As measured, unstrained SiC (3C (zinc blende), F-43m) has a highest zone-centre phonon of 797.5 cm⁻¹ (292 K, FTIR reflectance). According to DFT-HSE06, SiC in P3m1 (-1.5% uniaxial strain along [11-20]) (remark: without LO-TO splitting) has a highest phonon wavenumber at q = 0 (without LO–TO splitting) of 965 1/cm.
According to PET-OMAD-S (machine-learned potential), Ge₂BO₃Br in P321 has a C44 of 15.61 GPa, a Voigt-Reuss-Hill Poisson ratio ν_VRH of 0.306, a longitudinal sound velocity v_l (polycrystalline) of 4.114 km s⁻¹, a transverse elastic wave velocity in the polycrystal of 2.176 km s⁻¹ and a Debye temperature from elastic constants of 284.8 K.